DFT results

MgBeInAsTe2 [P63mc] by r²SCAN+rVV10 -> E_form -0.56 eV per atom
Pt2In3 [#156] by r²SCAN -> mean atomic volume 20.2 Å³/atom
Ba3Y4O9 [#146] by HSE -> calculated band gap Eg 5.12 eV; vs measured: band gap = 5.59 eV (powder, diffuse reflectance)
ordered Mg2.75Zn0.25PN [#1] by r²SCAN -> largest principal effective mass of holes 1.24 mₑ, vertical energy spacing from the valence band edge to the next band below 0.12 eV, smallest energy separation to the next band among states near the valence band maximum 0.07 eV, energy separation between the VBM and the opposite-spin valence band edge 0.00 eV
Fe7Al [#139], (112) surface by r²SCAN -> E_vac − EF 4.17 eV
CsAgHfTe3 [#63] by r²SCAN+rVV10 -> mean atomic volume 32.9 Å³/atom
Ni2Si3 [#164] by r²SCAN -> mean atomic volume 12.4 Å³/atom
Pt3Cu4Be16Ge [P-43m], interstitial H by r²SCAN -> Eb of one added H atom -1.35 eV, relaxation volume Ω_rel of an interstitial hydrogen atom 4.5 Å³, M_tot(host cell + one H atom) − M_tot(host cell) 0.00 μ_B
Y8Rh3Pd21 [#99], B_i by r²SCAN -> Eb of one added B atom 2.79 eV, relaxation volume Ω_rel of an interstitial boron atom 6.4 Å³, M_tot(host cell + one B atom) − M_tot(host cell) 0.00 μ_B
Sb8Te3 [#166] by r²SCAN+D4 -> G 22 GPa, Young modulus 55 GPa
Cu5NiMn6O16 [#20] by r²SCAN+U -> density 5.61 g/cm3, ΔE vs. competing phases 9 meV per atom, density of states at the Fermi level 0.07 per eV per atom
InSiAsO6 [P312] by r²SCAN -> mean atomic volume 10.0 Å³/atom
CaMn(BO3)2 [#148] by r²SCAN -> mean atomic volume 10.0 Å³/atom
LaBi6SbS12 [#11] by r²SCAN+rVV10 -> mean atomic volume 24.8 Å³/atom
dibarium titanate [#14] by GGA-PBEsol -> calculated band gap Eg 4.24 eV
PtIr6Sb6Te4S6 [#1] by r²SCAN+rVV10 -> density 9.84 g/cm3, ΔE vs. competing phases 47 meV per atom, cohesive energy Ec 4.66 eV per atom
KLi2NbS4 [#121] by r²SCAN+rVV10, without spin-orbit coupling, averaged at 300 K, over all directions -> avg. mh* 1.87 mₑ
Hf3Co2CuInSb2 [Imm2] by r²SCAN -> mean atomic volume 18.7 Å³/atom
Sc2Co6B [I4/mmm] by r²SCAN -> net magnetic moment μ 0.00 Bohr magnetons per atom
Au2GeP3 [#13] by r²SCAN -> mean atomic volume 19.3 Å³/atom
PbIn16Se7S16 [#8] by HSEsol -> calculated band gap in the presence of spin-orbit coupling 1.68 eV, density 4.25 g/cm3, ΔE vs. competing phases 87 meV per atom
pentavanadium octasulfide [#156] by r²SCAN -> density 3.76 g/cm3, ΔE vs. competing phases 32 meV per atom, cohesive energy Ec 4.78 eV per atom, density of states at the Fermi level 0.49 per eV per atom; vs measured: V5S8 (C2/m): density = 3.9 g/cm³ (single crystal, F2/m setting, measured density)
V9Mn8Fe2 [#139] by r²SCAN -> density 6.77 g/cm3, ΔE vs. competing phases 1 meV per atom, cohesive energy Ec 4.27 eV per atom, density of states at the Fermi level 0.49 per eV per atom
wurtz-kesterite copper zinc silicon selenide by r²SCAN -> mean atomic volume 21.1 Å³/atom
Cs3Cu3Sb2O8 [#166] by an optimally tuned hybrid (PBE-based) -> tuned SR EXX fraction 27.9 %, position variance ⟨r²⟩ − ⟨r⟩² of the tuning Wannier function 1.18 Å²
WRe3ON7H4 [#6] by r²SCAN+rVV10 -> density 9.90 g/cm3, ΔE vs. competing phases 3 meV per atom, cohesive energy Ec 5.35 eV per atom
Zn2NCl [#33] by r²SCAN+U, scaled to measurement -> Eem(Mn²⁺) from r²SCAN+U 2.27 eV
Li2SiTe3 [#36] by HSE -> net magnetic moment μ 0.00 Bohr magnetons per atom
Sc2Hf3Ir3Cu2Sn2Sb3 [#160] by r²SCAN -> mean atomic volume 20.5 Å³/atom
Mg6Cd6Sn12BiP23 [#1], (001) surface by r²SCAN (remark: may be polar) -> surface energy γ 0.74 J m⁻²
Sc6Ta2C7 [#12], (11-2) surface by r²SCAN -> surface energy γ 1.42 J m⁻²
EuB2O4 [R-3] by r²SCAN -> E_form -2.84 eV per atom